Computed values

We ran r2SCAN meta-GGA on PbSrTl2I6 (space group C2/m, No. 12) and found that its mean Pb–neighbor distance (6 nearest neighbors) is 3.248 Å and its mean Sr–neighbor distance (6 nearest neighbors) is 3.278 Å.
When In2Ga2Se3Te (space group Pm) is calculated with PBE+D3(BJ) (remark: doubtful: the gap is so narrow that the bands may be inverted), the electron band mass is 0.08 m0.
When a (100) slab of Si2CGe (space group Pmn2_1, No. 31) (t_film = 5.0 Å) is calculated with r2SCAN meta-GGA (remark: doubtful: it includes the strain energy of another functional's geometry), the surface formation energy is 1.10 J m⁻².
We ran PBE+D3(BJ) on a sheet of MoReS4 (space group C2/m) (1 layer) and found that its cleavage energy is 0.59 J m⁻².
We ran DFT (PBEsol) on iron-site ruthenium in Fe4LaSb12 (space group Im-3, No. 204) (doped with 12.5% ruthenium) (remark: doubtful) and found that its DOS within ~0.4 eV of E_F is 0.353 states/eV per atom and its spin polarisation in the vicinity of the Fermi level is -31.76 %.
When a (11-20) slab of GdKOSe (space group R3m, No. 160) (t_film = 7.7 Å) is calculated with DFT (PBE), the E_vac − E_CBM is 2.45 eV.
We ran HSE06 hybrid DFT on cubic strontium titanium oxide and found that its calculated largest energy gap near the Fermi level is 3.257 eV and its calculated electronic gap between occupied and empty levels is 3.257 eV. As measured, it has a band gap of 3.2 eV (powder, photoelectrochemical photocurrent spectrum).
When an ultrathin sheet of gallium(II) telluride (space group R3m, No. 160) (number of layers: 4) is calculated with DFT (PBE) (remark: doubtful), the valence band maximum below the vacuum level is 4.64 eV. In experiments on GaTe (C2/m), the ionisation energy is 4.95 eV.
When a neutral vacancy on the antimony sublattice in rock-salt lanthanum monoantimonide (space group Fm-3m, No. 225) (32 atoms per supercell) is calculated with r2SCAN+D3(BJ), the DOS within ~0.4 eV of E_F is 0.291 states/eV per atom.
We ran DFT (PBEsol) on VTaTi2O8 (space group P1, No. 1) and found that its DOS within ~0.4 eV of E_F is 0.360 states/eV per atom, its spin polarisation in the vicinity of the Fermi level is 83.04 % and its maximum local spin moment is 1.589 Bohr magnetons.
When a (11-20) slab of Al2InP3 (space group P3m1, No. 156) (t_film = 4.0 Å) is calculated with DFT (PBEsol), the average nearest-neighbor distance is 2.334 Å, the slab thickness between the outermost nuclei is 2.680 Å and the minimum interatomic distance is 2.296 Å.
When a neutral Fe vacancy in FeCr2O4 (space group Fd-3m) (28-atom cell, from the pure elements) is calculated with r2SCAN+rVV10 (remark: doubtful: it includes the strain energy of another functional's geometry), the E_form is 0.45 eV.
When a (010) slab of ordered W0.2Mo0.8C (space group Amm2, No. 38) (t_film = 21.7 Å) is calculated with DFT (PBEsol), the DOS within ~0.2 eV of E_F is 0.313 states/eV per atom.
When ordered Hf0.5Zr0.5 (space group R-3m, No. 166) is calculated with rVV10, the DOS within ~0.4 eV of E_F is 1.516 states/eV per atom.
When the (11-20) surface of TiAl4 (space group R-3m) (8.8 Å film) is calculated with DFT (PBE), the DOS within ~0.2 eV of E_F is 0.717 states/eV per atom.
We ran PET-OMat-S+D3(BJ) (machine-learned potential) on sulfur-site iodine (site 3 of 8) in SnZrS4 (space group P3m1, No. 156) (substitution level 1/24) and found that its substitution energy is 0.32 eV.